DFT results

[HSE06+D3] cubic SiI4 (space group I-43m) (remark: doubtful: two programs disagree under rev-vdW-DF2): lattice constant a = 8.181 angstrom
[MS1] orthorhombic CS2 (space group Cmce), pressure: 1.5 GPa: calculated band gap = 3.15 eV
[HSEsol] GaBN2 (space group Aem2): calculated band gap = 3.83 eV
[PBEsol+DMFT] rhombohedral Lu3CoO (space group R-3c): largest lasting magnetic moment of any d shell in the paramagnetic regime = 0.161 μ_B, largest instantaneous d-shell magnetic moment = 1.443 μ_B, mass enhancement m*/m = 1.131
[hybrid DFT (HSE06)] Al2InGa5As7Sb (space group Pm), +1% uniaxial strain along [001] (remark: doubtful: the result may owe much to the strain of another method's geometry): calculated min. direct gap = 0.300 eV
[HLE17] trigonal CoNi2CuSn4 (space group P3m1): mean density of states in a window of roughly ±0.2 eV centred on EF = 0.583 states/eV per atom
[rev-vdW-DF2] trigonal W3MoS2Se4Te2 (space group P3m1): mean atomic volume = 21.0 Å^3/atom
[hybrid DFT (HSE06)] tetragonal Ta2WFe (space group P4/mmm), collinear AFM, moments changing sign from one (001) plane to the next: calculated band gap = 0.00 eV
[r²SCAN+SOC] monoclinic NbAl6 (space group C2/m), +1.6% strain along the [001] axis, no transverse cell relaxation: calculated band gap = 0.00 eV
[DFT (PBEsol)] monoclinic Au5In (space group P2/m): mean atomic volume = 17.6 Å^3/atom
[hybrid DFT (HSE06)] rock salt YN (space group Fm-3m), (111) in-plane biaxial strain of -0.5%: mean atomic volume = 14.4 Å^3/atom; vs lab value: unstrained YN (Fm-3m): volume 14.65 Å³/atom (diffraction)
[EAM (force field)] hexagonal PtCoAl (space group P6_3/mmc): θD^el = 196.3 K
[MACE-MPA-0 (machine-learned potential)] monoclinic Ba3Cu4Sb4 (space group C2/m): lowest optical-branch frequency at the BZ center (negative for an imaginary mode) = 21.19 1/cm
[DFT (PBEsol)] orthorhombic NaSb3O4Br2 (space group Amm2): ΔEf = -1.37 eV per atom
[SevenNet-0 (machine-learned potential)] tetragonal Y3ZnGa2 (space group I4/mmm), (001) in-plane biaxial strain of +1.5%: mean atomic volume = 23.4 Å^3/atom
[DFT (PBEsol)] orthorhombic In5BSb6 (space group C222): mean atomic volume = 31.2 Å^3/atom
[vdW-DF2] trigonal InSb4S7 (space group P-3m1): mean density of states in a window of roughly ±0.4 eV centred on EF = 0.240 states/eV per atom
[DFT-LDA] hexagonal InGaO3 (space group P6_3/mmc): calculated band gap = 1.45 eV; vs lab value: InGaO3 (β-Ga2O3 type, C2/m): band gap 3.3 eV (approximate)
[DFT (PBEsol)] GdAgOS (space group P4/nmm): lowest optical-branch frequency at the BZ center (negative for an imaginary mode) = 22.90 1/cm
[DFT (r2SCAN)] zinc-blende CdSe (space group F-43m), +2.25% uniaxial strain along [111], other dimensions held: electron band mass = 0.09 m₀; vs lab value: CdSe (F-43m): electron mass 0.119 m_e (film, doped, 10.5 nm, 4.2 K, cyclotron resonance)
[DFT (r2SCAN)] orthorhombic La2CuO4, under uniaxial strain of -1.5% in the [010] direction: mean density of states in a window of roughly ±0.4 eV centred on EF = 0.151 states/eV per atom, total energy per atom referenced to zero strain = 1.994 meV per atom, uniaxial stress σ (positive in tension) = -2.818 GPa
[DFT (PBEsol)] monoclinic TaW5 (space group C2/m): K0 = 304 GPa
[DFT (PBEsol)] tetragonal Ta4VWMn2 (space group P4/mmm), (001) in-plane biaxial strain of +2%: mean density of states in a window of roughly ±0.2 eV centred on EF = 0.725 states/eV per atom, total energy per atom referenced to zero strain = 15.36 meV per atom, avg. in-plane stress (+ = tension) = 8.107 GPa
[DFT (PBEsol)] tetragonal CaMn2P2 (space group I4/mmm), (001) in-plane biaxial strain of -0.5%: total energy per atom referenced to zero strain = 0.654 meV per atom, avg. in-plane stress (+ = tension) = -1.328 GPa